CoFeB2 in P2_1/m, no. 11, +3% strain along the [100] axis, no transverse cell relaxation / PBE / mean distance to the nearest neighbour 1.972 Å / shortest distance from B to its first shell of neighbours 1.812 Å / longest distance from B to its first shell of neighbours 1.820 Å
Ga2NbTi in Pmmm, no. 47 / LDA / density of states within about 0.2 eV of the Fermi level 0.505 states/eV per atom / mean Fermi velocity 4.687 10⁵ m/s
Mo2WZrN4 in P-3m1, no. 164, (0001) biaxial strain, ε = +1.2% / PET-OMat-S (machine-learned potential) / volume 10.8 Å³ per atom
Ba in Im-3m / PW91 / bulk modulus 9 GPa [observed: bulk modulus = 10.3 GPa (bcc, 298 K, annealed)]
ZnCdTe2 in P3m1, no. 156 / PBE+D3 / calculated band gap 0.73 eV
HgCdBr4 in P-4m2, no. 115, (001) biaxial strain, ε = +2% / PW91 / calculated band gap 1.62 eV
Tl2GeCl3I3 in R3m, no. 160, (0001) biaxial strain, ε = -1.5% / rev-vdW-DF2 / lattice constant a 7.489 Å / lattice constant c 17.68 Å / density 5.617 g/cm³ / mean distance to the nearest neighbour 2.738 Å / shortest distance from Ge to its first shell of neighbours 2.335 Å / longest distance from Ge to its first shell of neighbours 2.335 Å
CuTe2Br, 2D sheet / HSE06 / calculated smallest direct gap 2.150 eV
body-centered cubic Mo, at a pressure of 8 GPa / PET-OMat-S (machine-learned potential) / volume 15.3 Å³ per atom [observed: Mo (Im-3m) at ambient pressure: volume = 15.59 Å³/atom (diffraction)]
SbGa3AlP5 in R3m, no. 160 / r2SCAN / volume 22.1 Å³ per atom
WNbS2Se2 in P-6m2, no. 187, ε_biax = +2% in the (0001) plane, all other strains zero / optB88-vdW / density of states within about 0.2 eV of the Fermi level 0.546 states/eV per atom / energy relative to the unstrained cell 11.76 meV/atom / mean in-plane stress, positive in tension 4.292 GPa
KLiBr2 in P4/mmm, no. 123 / PBE / energy of formation -1.51 eV per atom